First-principles data

* Ca4Zr3O10 (I4/mmm): RS-DDH computed band gap Eg 5.51 eV
* ordered Cd0.25Hg0.25Zn0.5S (C2, monoclinic): DFT-PBEsol volume 21.9 Å^3/atom
* Co4PdPt3 (P-6m2, hexagonal): OFR2 electronic DOS in a window of about ±0.2 eV centered on the Fermi energy 0.950 states/eV per atom, DOS spin polarization near EF -65.37 %, maximum local spin moment 1.965 Bohr magnetons
* Mg2Sn5S5Se2 (R3m, rhombohedral), -2.4% biaxial strain in the (10-10) plane: DFT (LDA) electronic DOS in a window of about ±0.4 eV centered on the Fermi energy 0.068 states/eV per atom
* SrHg3Ga (I4mm, tetragonal): GAM (remark: doubtful: it relaxed to a cell whose proportions differ from the given one's by over 8%) formation energy per atom 0.04 eV/atom
* MnRuPtGa (R3m, rhombohedral): DFT-r2SCAN electronic DOS in a window of about ±0.4 eV centered on the Fermi energy 0.466 states/eV per atom, maximum local spin moment 3.920 Bohr magnetons
* HfGeSi2O8 (P3, trigonal): HSE06@PBE computed lowest direct band-gap energy E_dir 6.468 eV
* Ir3Co5 (Pmm2, orthorhombic): DFT-PBEsol DOS spin polarization near EF 4.07 %, maximum local spin moment 1.715 Bohr magnetons
* Fe6Co2MnNi (P4mm, tetragonal): rVV10 electronic DOS in a window of about ±0.2 eV centered on the Fermi energy 1.067 states/eV per atom, DOS spin polarization near EF -23.37 %, maximum local spin moment 2.677 Bohr magnetons
* C6H10Cl4N4Ni (P-1, triclinic): HISS computed lowest direct band-gap energy E_dir 4.732 eV
* MgTiFe4 (F-43m, cubic), +1% uniaxial strain along [111], other dimensions held: r2SCAN+rVV10 (remark: doubtful) net magnetization 1.25 μB per atom
* Hf5ZrRh4 (P4/mmm): PET-OMat-S (machine-learned potential) bulk modulus B 149 GPa
* SnGeCSi5 (P222, orthorhombic), +3% uniaxial strain along [001]: DFT-PBEsol volume 19.1 Å^3/atom
* Ca3Y (P4/nmm, tetragonal): optB88-vdW electronic DOS in a window of about ±0.2 eV centered on the Fermi energy 1.414 states/eV per atom
* NbS3 (Cmcm, orthorhombic): DFT-r2SCAN (remark: doubtful: it includes the strain energy of another functional's geometry) formation energy per atom -0.92 eV/atom
* ordered Sn0.25Ge0.75S (R-3m, rhombohedral): DFT-PBEsol density ρ 4.798 g/cm3, average nearest-neighbour interatomic distance 2.701 Å, unit-cell edge length a 3.835 Å, length of lattice vector c 37.89 Å, mean bond length between the S site and its 6 nearest neighbours 2.721 Å
* Pb2HfNbO6 (Fm-3m): SevenNet-l3i5 (machine-learned potential) formation energy per atom -2.22 eV/atom
* TiAgAl3 (P3m1, trigonal): DFT-PBEsol electronic DOS in a window of about ±0.2 eV centered on the Fermi energy 0.636 states/eV per atom
* Ti2PtSiGe (Pmc21, orthorhombic): HISS+SOC electronic DOS in a window of about ±0.4 eV centered on the Fermi energy 0.383 states/eV per atom
* ordered Y2HfAs2.5P0.5 (Cm, monoclinic), -2.4% uniaxial strain along [010]: DFT-r2SCAN first-shell Y bond distance (max.) 2.895 Å, strain averaged over the two transverse directions 0.626 %
* 2H-CdI2 (P-3m1): r2SCAN+rVV10 volume 36.0 Å^3/atom; vs experiment: CdI2 (P3m1): volume = 35.47 Å³/atom (diffraction)
* KTlO (C2/m, monoclinic): N12 average electron effective mass 0.41 m_e
* C16H12O2 (P21/c): rVV10 (remark: doubtful) average electron effective mass 4.05 m_e
* HgCd5S2Te4 (P3m1, trigonal): DFT-r2SCAN volume 31.7 Å^3/atom